Calculated properties

When unstrained PtGe (Pnma) is measured, the volume is 16.08 Å³/atom (diffraction). MnP-type PtGe in Pnma (-0.8% biaxial strain in the (001) plane) was studied in r2SCAN, where its V/N equals 16 Å3/atom.

MgIr2Al in Fm-3m was studied in r2SCAN, where its V/N equals 14 Å3/atom.

Experimentally, SiC (P3m1) has a volume of 10.33 Å³/atom (diffraction). Within PET-OMat-S (machine-learned potential), SiC in R3m is found to have a V/N of 11 Å3/atom.

SrPbBr4 in P4/nmm was studied in vdW-DF-C09, where its V/N equals 30 Å3/atom.

Within PBE+D3(BJ), BiSbSeTe2 in R3m, No. 160 is found to have a V/N of 31 Å3/atom.

Measurements on HgLa (Pm-3m) find a volume of 28.25 Å³/atom (diffraction). CsCl-type HgLa was studied in r2SCAN, where its V/N equals 30 Å3/atom.

BAlP2 in R3m was studied in LDA, where its V/N equals 15 Å3/atom.

Within PET-OMat-S (machine-learned potential), InCuNiSn in Pmm2 is found to have a V/N of 18 Å3/atom.

In the lab, unstrained Cu2S (P43212) shows a volume of 15.02 Å³/atom (diffraction). Within PBEsol, Cu2S in P43212 (+1% uniaxial strain along [110]) is found to have a V/N of 14 Å3/atom.

In experiments on SZn (P63mc), the volume is 19.81 Å³/atom (4-layer polytype, diffraction). Within LDA, 4H-SZn is found to have a V/N of 19 Å3/atom.

Within LDA, Mo2S3Te in P-6m2, No. 187 is found to have a V/N of 19 Å3/atom.

Within PBE, VTaC2 in R-3m (-0.5% biaxial strain in the (0001) plane) is found to have a V/N of 10 Å3/atom.